Simulation summary

Calculations on hexagonal YIn<sub>2</sub>GaO<sub>6</sub> in P-6m2, no. 187 with PBE yield a formation enthalpy of -1.99 eV atom⁻¹.
Calculations on h-barium titanate with PBE yield a calculated E<sub>gap</sub> of 1.81 eV. In the lab, BaTiO3 (perovskite, P4mm) shows a band gap of 3.3 eV (approximate).
With PBE, we obtain for tetragonal Li<sub>2</sub>CdSiTe<sub>4</sub> in I-4, no. 82 an ε(0) of 9.6.
Calculations on rhombohedral Sr<sub>2</sub>NCl (strontium nitride chloride) in R-3m, no. 166 (+2% isotropic strain within the (0001) plane) with PBEsol yield an a-axis lattice constant of 3.930 Å, a lattice constant c of 20.69 Å, a calculated density of 4.045 g cm⁻³, a ⟨d<sub>NN</sub>⟩ of 2.747 Å, a shortest center-to-vertex distance in the Cl coordination polyhedron of 3.109 Å and a longest Cl–neighbour distance in the first coordination sphere of 3.109 Å. When unstrained Sr2NCl (R-3m) is measured, a = 3.889, c = 20.898 Å (diffraction).
Calculations on orthorhombic BaAg<sub>2</sub>SnSe<sub>4</sub> in I222, no. 23 (+3% axial strain in the [001] direction) with PBE yield an E<sub>strained</sub> − E<sub>unstrained</sub> of 1.758 meV atom⁻¹ and a uniaxial tensile stress (negative in compression) of 0.641 GPa.
With SevenNet-l3i5 (machine-learned potential), we obtain for Heusler Co<sub>2</sub>FeIn in Fm-3m, no. 225 a formation enthalpy of 0.02 eV atom⁻¹.
Calculations on trigonal NiZnSn<sub>2</sub> in P-3m1, no. 164 with MS2 yield a density of states N(E) averaged over approximately E<sub>F</sub> ± 0.2 eV of 0.373 states/eV per atom and an average Fermi velocity of 9.144 10⁵ m/s.
With vdW-DF-cx, we obtain for a free-standing 2D crystal of ScSbSeTe<sub>2</sub> (remark: doubtful) a conduction band minimum below the vacuum level of 4.70 eV.